crystal	symmetry	functional	result	experiment
Pb2ZnWO6	Fm-3m	PET-OMat-S (machine-learned potential)	longitudinal sound velocity vl (polycrystalline) 4.499 km/s; transverse sound velocity vt of the polycrystalline aggregate 2.083 km/s; θD^el 294.4 K	-
lanthanum molybdenum oxide La2MoO6	I-42m, #121	PET-OMAD-S (machine-learned potential)	average volume per atom 16.9 Å³/atom	volume = 14.85 Å³/atom (diffraction)